Pb2HfNbO6 (Fm-3m); DFT-r2SCAN; volume 13.7 Å³/atom
monoclinic titanium tantalum nickel silicide (TiTaNi2Si4) (#10); DFT-PBE; volume 13.7 Å³/atom
Ca2ScAsO6 (I4/m); DFT-PBEsol; volume 11.2 Å³/atom
trigonal Ca2S3SeZn2 (#156); SCAN; volume 25.6 Å³/atom
PtCo3SnS2 (R-3m), +0.8% uniaxial strain along [0001]; PET-OMat-S (machine-learned potential); volume 15.1 Å³/atom
anatase-type tin dioxide (#141); PBE+D3; volume 13.9 Å³/atom; vs lab value: SnO2 (P42/mnm): volume = 11.91 Å³/atom (diffraction)
CrReS4 (P2/m); DFT-PBEsol; volume 14.6 Å³/atom
rhombohedral gold copper bromide (AuCuBr2) (#160), at 1.5 GPa; DFT-PBE; volume 25.4 Å³/atom
tetragonal Cs2AgBiCl6 (cesium silver bismuth chloride) (#123), at 6 GPa; PET-OMat-S (machine-learned potential); volume 28.3 Å³/atom; vs lab value: Cs2AgBiCl6 (Fm-3m) at ambient pressure: volume = 31.43 Å³/atom (293 K, diffraction)
orthorhombic lead zirconium titanium oxide (Pb3ZrTi2O9) (#25), -1% biaxial strain in the (100) plane; PET-MAD-S 1.6 (machine-learned potential); volume 13.3 Å³/atom
orthorhombic calcium hafnium oxide (CaHf2O5) (#63); DFT-r2SCAN; volume 14.4 Å³/atom
B2 AuMg, at 10 GPa; DFT-PBEsol; volume 15.8 Å³/atom; vs lab value: AuMg (Pm-3m) at ambient pressure: volume = 17.48 Å³/atom (diffraction)
TiIr2NiSi4 (Pm); r²SCAN+rVV10; volume 13.9 Å³/atom
MoReS4 (P-6m2); rev-vdW-DF2; volume 17.6 Å³/atom
rhombohedral Br3Cs3I3Lu (#160), at 1 GPa; PET-OMat-S (machine-learned potential); volume 48.2 Å³/atom
Hf3Si3N8 (R3); PET-MAD-S 1.6 (machine-learned potential); volume 11.6 Å³/atom
orthorhombic hafnium vanadium silicide (HfVSi2) (#65); DFT-PBE; volume 15.2 Å³/atom
orthorhombic molybdenum iron germanide (Mo3Fe3Ge2) (#47), -3% uniaxial strain along [100]; DFT-PBE; volume 13.8 Å³/atom
1T-hafnium diselenide, -1.5% biaxial strain in the (0001) plane; MACE-MPA-0+D3(BJ) (machine-learned potential); volume 23.3 Å³/atom
monoclinic CHf2N3V2 (#12), +3% biaxial strain in the (100) plane; DFT-r2SCAN; volume 10.9 Å³/atom
FeCoMnNi (Pmmm); DFT-PBEsol; volume 10.4 Å³/atom
monoclinic niobium molybdenum selenide (NbMoSe4) (#8), -0.75% uniaxial strain along [100]; GFN1-xTB (tight binding); volume 18.2 Å³/atom
α-germanium telluride; optB88-vdW; volume 29.7 Å³/atom; vs lab value: GeTe (Fm-3m): volume = 27.27 Å³/atom (diffraction)
rhombohedral GeSi2Sn (#160), -3.6% biaxial strain in the (0001) plane; DFT-PBEsol; volume 22.7 Å³/atom
monoclinic Ba2HfO12Sc4Zr (#6); DFT-PBEsol; volume 12.5 Å³/atom
hexagonal magnesium titanium oxide (Mg2Ti3O8) (#186), +1.5% uniaxial strain along [0001]; SevenNet-l3i5 (machine-learned potential); volume 11.3 Å³/atom
tetragonal Ba2CdS6Te (#87), at 4.5 GPa; MACE-MPA-0 (machine-learned potential); volume 25.2 Å³/atom
rhombohedral Al2Se3 (aluminum selenide) (#146), +2.25% biaxial strain in the (0001) plane; DFT-PBEsol; volume 25.2 Å³/atom; vs lab value: unstrained Al2Se3 (Cc): volume = 24.63 Å³/atom (diffraction)
orthorhombic Co-Pd compound Co5Pd (#38), -1.5% biaxial strain in the (001) plane; PET-OMat-S (machine-learned potential); volume 11.5 Å³/atom
tetragonal NaP (sodium monophosphide) (#123); DFT-PBEsol; volume 17.1 Å³/atom; vs lab value: NaP (P212121): volume = 21.60 Å³/atom (diffraction)
MoRe (P3m1), at 8 GPa; DFT-PBE; volume 15.1 Å³/atom
rutile-type ruthenium(IV) oxide; GFN1-xTB (tight binding); volume 10.6 Å³/atom; vs lab value: volume = 10.46 Å³/atom (diffraction)